Computed values

We ran DFT-PBE on AuBiNi₂(110) (space group Fm-3m) (d_slab = 4.4 Å) and found that its average DOS within approximately ±0.2 eV of the Fermi level is 1.333 states/eV per atom.
We ran DFT (LDA) on Ga substituting for Si (next to 4 Ge) in SnGe7Si2 (space group R3m) (16.7% Ga) and found that its average DOS within approximately ±0.4 eV of the Fermi level is 0.101 states/eV per atom.
We ran DFT-PBEsol on AuCuSn (space group I4/mmm) and found that its average DOS within approximately ±0.4 eV of the Fermi level is 0.296 states/eV per atom.
We ran DFT-PBEsol on a neutral H interstitial in Nb2W2CN3 (space group Pm) (24-atom cell, from the pure elements) and found that its formation energy is 1.2 eV.
When O₄VY(110) (space group I4₁/amd) (d_slab = 10.0 Å) is calculated with PET-OMAD-S (machine-learned potential), the specific surface energy is 0.8 J m⁻².
When ordered Ta₀.₅Nb₀.₅WTe₄ (space group Pm) is calculated with DFT-PBE (remark: doubtful: it includes the strain energy of another functional's geometry), the formation energy from the elements is -0.2 eV/atom.
We ran DFT-PBEsol on NaTaO3 (space group R-3) and found that its V/N is 13 Å^3/atom. As measured, NaTaO3 (Pnma) has a volume of 11.74 Å³/atom (diffraction).
When a neutral In-on-P antisite (site 5 of 6) in In2Ga3AlP6 (space group P3m1) (36-atom cell) is calculated with HSE06+D4 (remark: doubtful: the moment doesn't fit the electron count, so bands are partly filled on this k-mesh), the calculated largest gap near E_F is 0.450 eV, the calculated energy separation between the highest filled and lowest empty states is 0.000 eV, the net spin magnetization integrated over the cell is 1 μB and the maximum atom-resolved spin moment is 0.094 μB.
When the (010) surface of In2AlPAs2 (space group Imm2) (12.5 Å film) is calculated with DFT-r2SCAN, the specific surface energy is 0.6 J m⁻².
We ran PET-OMat-S (machine-learned potential) on ordered Ta₀.₅Nb₀.₅WSi₄ (space group Cmm2) and found that its lowest Γ-point phonon frequency excluding acoustic modes (imaginary reported as negative) is 97.87 1/cm.
We ran MACE-MPA-0+D3(BJ) (machine-learned potential) on a neutral Mg-site vacancy (V_Mg) (site 1 of 3) in ordered Mg₀.₇₅Cd₀.₁₂₅Zn₀.₁₂₅O (space group P4/mmm) (32-site supercell, all Δμ = 0 relative to the elemental phases) and found that its formation energy is 5.8 eV.
We ran DFT-PBEsol on GeO₄Zr(100) (space group C2/m) (d_slab = 5.6 Å) and found that its avg. NN distance r_NN is 1.878 Å, its slab thickness between the outermost nuclei is 3.765 Å and its minimum interatomic distance is 1.794 Å.